Formula & Space group & Case & Functional & Remark & Result & measured \\
\hline
wurtzite ZnPo & - & - & SG4 & - & volume 30.9 Å^3/atom & ZnPo (F-43m): volume = 31.39 Å³/atom (diffraction) \\
Cd5MgSTe5 & Pmm2 & - & r2SCAN & - & hole effective mass (harmonic mean over directions) 0.281 m₀; median photon energy hν for optical transitions 4.891 eV & - \\
monoclinic HfSnPt₂S₈ & #10 & - & r2SCAN+D3(BJ) & - & electron effective mass m* 0.52 m₀ & - \\
monoclinic GaAl₇P₂As₆ & #6 & - & DD-r2SCANH & - & calculated energy band gap 2.25 eV & - \\
trigonal Fe₃Al₂Sn & #164 & - & LDA & - & calculated energy band gap 0.00 eV & - \\
cubic Nb₆AlPb & #200 & - & HSE06 & - & calculated energy band gap 0.00 eV & - \\
Zr6MoWN12 & Cm & +0.5% uniaxial strain along [010] & r2SCAN & doubtful & hole effective mass (harmonic mean over directions) 1.641 m₀ & - \\
NbSnPtSe6 & R3 & on the lattice of NbSnPtS6 & r2SCAN+rVV10 & - & density of states within about 0.2 eV of the Fermi energy 0.466 states/eV per atom & - \\
trigonal CrMo₃C₂N₂ & #156 & - & HISS+SOC & - & volume 9.3 Å^3/atom & - \\
hexagonal Sc₃Zn₄Si₂ & #189 & - & r2SCAN+SOC & - & volume 16.4 Å^3/atom & - \\
In2CS & I-42d & +3% uniaxial strain along [110] & HSE06 & - & calculated energy band gap 1.43 eV & - \\
rhombohedral LiAuCl₂ & #166 & - & r2SCAN & - & electron effective mass m* 0.59 m₀ & - \\
W3Ag2Ni & P4/mmm & - & HSE06 & - & volume 15.1 Å^3/atom & - \\
calcite-type GaBO₃ & - & - & r2SCAN & - & calculated lowest direct band-gap energy E_dir 4.983 eV & - \\
rhombohedral Hf₅C₄O & #166 & ε_[112̄0] = -2%, uniaxial & HSE12 & - & calculated energy band gap 0.00 eV & - \\
tetragonal Zr₅Ni₂Ag & #115 & - & r2SCAN & - & ΔEf -0.03 eV per atom & - \\
monoclinic Y₄ZnPdAu₂Al₈ & #8 & ε_[001] = -3%, uniaxial & r2SCAN & - & cell length a 8.764 angstrom; length of lattice vector b 13.69 angstrom; cell length c 5.412 angstrom; ρ_calc 6.277 g/cm³; mean nearest-neighbour distance 2.692 angstrom; d_min(Zn–first shell) 2.686 angstrom & - \\
Pt2Se3 & Cmcm & - & r2SCAN+rVV10 & - & power reflection coefficient at 589 nm 36.87 %; n(193 nm) 1.575; extinction coefficient at 193 nm 1.706 & - \\
Ca3CrN3 & Cmcm & - & SCAN+rVV10 & - & magnetic moment per atom 0.14 μB per atom & - \\
tetragonal MgCu₂SiSe₄ & #121 & - & PBEsol & - & volume 21.7 Å^3/atom & MgCu2SiSe4 (Pmn21): volume = 21.98 Å³/atom (293 K, diffraction) \\
hexagonal BaCu₂Si & #194 & - & r2SCAN & - & cell length a 4.173 angstrom; cell length c 11.27 angstrom; ρ_calc 5.717 g/cm³; mean nearest-neighbour distance 2.606 angstrom & - \\
CO2 & P42/mnm & - & LDA & without LO-TO splitting & ω_max(Γ) 2390 1/cm & CO2 (alpha-CO2 (cubic), Pa-3): highest zone-centre phonon = 2344 cm⁻¹ (film, 65 K, infrared transmission spectroscopy) \\
tetragonal FePt₂Ag & #123 & - & PET-OMat-S (machine-learned potential) & - & GH 58.72 GPa; E_VRH 156.0 GPa; c11 246.7 GPa; c12 73.31 GPa; c13 127.2 GPa; c33 214.8 GPa & - \\
NiPd5In4 & C2/m & on the lattice of NiAu5In4 & optB88-vdW & - & calculated energy band gap 0.00 eV & - \\
MgZn3Se4 & P3m1 & - & HSE06@PBE & - & calculated energy band gap 2.52 eV & - \\
orthorhombic Ir₃Fe₃Pd & #63 & - & r2SCAN & - & volume 13.6 Å^3/atom & - \\
monoclinic Cd₂SO₄ & #13 & - & r2SCAN+D3(BJ) & - & calculated lowest direct band-gap energy E_dir 2.900 eV & - \\
tetragonal CeIrAl₄Sn₂ & #123 & - & LDA & doubtful: the average over energy may be far from the value at the Fermi level itself, and can even change the other way & density of states within about 0.2 eV of the Fermi energy 1.516 states/eV per atom & - \\
tetragonal Rb₄HfSe₄ & #121 & - & MS-PBEl & doubtful: it includes the strain energy of another functional's geometry & ΔEf -1.29 eV per atom & - \\
triclinic C₂₀Br₁₄N₄ & #2 & at 3 GPa & HSE06+D3(BJ) & doubtful & hole effective mass (harmonic mean over directions) 1.761 m₀ & - \\
trigonal Ba₂NiF₆ & #164 & - & r2SCAN & doubtful & electron effective mass m* 4.96 m₀ & - \\
trigonal Pb₃F₄Br₂ & #164 & - & LDA & - & electron effective mass m* 0.69 m₀ & - \\